Simulation summary

| Compound | Space group | System | Method | Remark | Result | experimental value |
|---|---|---|---|---|---|---|
| HMnO2 | I4/m | - | PBEsol | - | magnetization M 1.00 μB per atom | - |
| Al3PAs2 | P3m1 | +0.5% biaxial strain in the (0001) plane | PET-MAD-S 1.6 (machine-learned potential) | - | ΔE vs. the undeformed cell 0.553 meV per atom; average of the two in-plane principal stresses (tension taken as positive) 0.796 GPa | - |
| ScAl5N6 | P3m1, trigonal | - | AM05 | - | calculated E_g (direct) 3.176 eV | - |
| Na2VNbO6 | Fm-3m, cubic | - | r2SCAN | doubtful | harmonic average of the effective mass of holes over crystal directions 1.550 m0 | - |
| PdInSn | P3m1, trigonal | - | PET-OMat-S (machine-learned potential) | without LO-TO splitting | highest optical phonon frequency at Γ 165 cm^-1 | - |
| AgAlTe2 | P3m1, trigonal | - | SevenNet-0 (machine-learned potential) | - | lowest zone-center optical phonon frequency (negative if imaginary) 37.27 cm^-1 | - |
| ZnAlC | F-43m, cubic | - | PBEsol | - | volume 12.0 Å3/atom | - |
| τ-boride Sc2Ni21B6 | - | - | PBE | - | E_f -0.38 eV atom⁻¹ | - |
| NdOI | P4/nmm | at 2 GPa | r2SCAN | - | calculated band gap 1.59 eV | - |
| HfSiC2 | P6_3mc, hexagonal | - | SevenNet-l3i5 (machine-learned potential) | - | volume 13.6 Å3/atom | - |
| LiSbSe2 | R-3m, rhombohedral | - | PBEsol | - | lowest zone-center optical phonon frequency (negative if imaginary) 62.23 cm^-1 | - |
| rutile-type ZrO2 | P4_2/mnm, tetragonal | - | HSE06 | - | calculated E_g (direct) 5.187 eV | ZrO2 (monoclinic, P21/c): smallest direct gap 5.3 eV (electron energy loss spectroscopy) |
| LaFeO2S | P4/mmm, tetragonal | - | PET-OMat-S (machine-learned potential) | - | bulk modulus K 121 GPa | - |
| Sc2Al | P6_3/mmc, hexagonal | - | r2SCAN | - | density of states within about 0.2 eV of the Fermi energy 1.192 states/eV per atom | - |
| Ga2AlN3 | P3m1, trigonal | at 4 GPa | PBEsol | - | volumetric change -1.961 % | - |
| TiNbGe4 | F222, orthorhombic | - | r2SCAN | - | cell parameter a 5.025 Å; b 8.684 Å; c 8.812 Å; ρ 7.450 g/cm3; average nearest-neighbour interatomic distance 2.628 Å | - |
| HfZrMn4 | P6_3mc, hexagonal | no spin | PBEsol | - | volume 13.6 Å3/atom | - |
| rutile GeO2 | - | at 6 GPa | PBEsol+D3(BJ) | without LO-TO splitting | highest optical phonon frequency at Γ 883 cm^-1 | GeO2 (rutile, P42/mnm) at ambient pressure: highest zone-centre phonon 870 cm⁻¹ (single crystal, nonpolarized backscattering Raman) |
| YGa4N5 | C2/m, monoclinic | - | MACE-MPA-0 (machine-learned potential) | - | E_f -0.35 eV atom⁻¹ | - |
| HfWMo2N4 | P3m1, trigonal | at 5 GPa | PBEsol | - | volume 10.1 Å3/atom | - |
| Li2PdO2 | Immm | +3% biaxial strain in the (100) plane, other dimensions held | PBE | without LO-TO splitting | highest optical phonon frequency at Γ 511 cm^-1 | - |
| RuPdNi2Ge4 | Pm, monoclinic | -2.25% biaxial strain in the (001) plane | r2SCAN | - | volume 14.1 Å3/atom | - |
| Sc3GaAl4O12 | R3 | - | PBEsol | - | calculated E_g (direct) 4.587 eV | - |
| ScGaBi2O6 | R3, rhombohedral | +0.8% uniaxial strain along [11-20] | CHGNet 0.3.0 (machine-learned potential) | - | ΔE vs. the undeformed cell 0.233 meV per atom; axial stress under uniaxial loading (tensile positive) 0.716 GPa | - |
| Sc2Ti2Se7 | C2/m, monoclinic | - | LDA+U | - | volume 26.0 Å3/atom | - |
| 1T-TiBr2 | - | on the lattice of TiTe2 | r2SCAN+rVV10 | - | density of states within about 0.2 eV of the Fermi energy 1.119 states/eV per atom; avg. Fermi velocity v_F 2.325 10⁵ m/s | - |
| Mg2SnHfO6 | R3, rhombohedral | - | PBEsol | - | effective mass of electrons 0.40 m0 | - |
| 2H-ZnSe | - | - | RPBE+U | - | lowest zone-center optical phonon frequency (negative if imaginary) 54.18 cm^-1; ε_∞ (isotropic average) 6.404 | ZnSe (F-43m): electronic permittivity 5.9 |
| Ga2Al3P3As2 | R3m | +0.75% biaxial strain in the (0001) plane | PET-OMat-S (machine-learned potential) | - | volume 22.2 Å3/atom | - |
| InGaSSe | P3m1, trigonal | +1.2% biaxial strain in the (0001) plane | PBE0@PBE | - | calculated E_g (direct) 1.655 eV | - |
| PbTiO3 | Pm-3m, cubic | on the lattice of PbHfO3 | r2SCAN | doubtful | effective mass of electrons 0.81 m0 | - |
| SiGeO4 | Cmmm, orthorhombic | -2.25% biaxial strain in the (001) plane | PBEsol | without LO-TO splitting | highest optical phonon frequency at Γ 919 cm^-1 | - |